1. Ga2S2Te [Cc], -3% uniaxial strain along [100]: HSE06 mean atomic volume 25.9 Å^3/atom
2. La2S3 [C2/m]: r2SCAN+D3(BJ)-ATM+SOC mean atomic volume 31.2 Å^3/atom [measured: La2S3 (Pnma): volume 25.78 Å³/atom (diffraction)]
3. HfTi2 [P6/mmm]: rev-vdW-DF2 mean atomic volume 18.7 Å^3/atom
4. CaLaZnIn [F-43m, #216]: MACE-MPA-0 (machine-learned potential) mean atomic volume 27.8 Å^3/atom
5. LaNbO4 [P2/c]: SevenNet-0+D3(BJ) (machine-learned potential) mean atomic volume 13.9 Å^3/atom [measured: LaNbO4 (C2/c): volume 13.85 Å³/atom (diffraction)]
6. ScNi2Si2 [I4/mmm, #139]: HSE12s mean atomic volume 13.6 Å^3/atom
7. KPtF6 (potassium hexafluoroplatinate(V)) [R-3, #148]: SevenNet-l3i5 (machine-learned potential) mean atomic volume 15.4 Å^3/atom
8. inverse Heusler Fe2CoSi [F-43m], -0.75% biaxial strain in the (001) plane: LDA mean atomic volume 10.3 Å^3/atom
9. RbAgCaH4 [I4mm]: rev-vdW-DF2 mean atomic volume 18.5 Å^3/atom
10. Sr4SSe3 [P4/mmm, #123]: LDA mean atomic volume 28.0 Å^3/atom
11. Ba3MoO6 [C2/m, #12]: SevenNet-l3i5 (machine-learned potential) mean atomic volume 17.7 Å^3/atom
12. BeP [C2/m]: PBEsol mean atomic volume 14.6 Å^3/atom
13. HfNbGaC [P-3m1]: HSE06 mean atomic volume 15.3 Å^3/atom
14. CdZn2S3 [Imm2, #44]: PET-MAD-S 1.6 (machine-learned potential) mean atomic volume 21.3 Å^3/atom
15. TaNiCu2 [P4/mmm]: PBEsol mean atomic volume 12.6 Å^3/atom
16. L12 TiAl3 [Pm-3m], +1% uniaxial strain along [110]: revTPSS mean atomic volume 15.5 Å^3/atom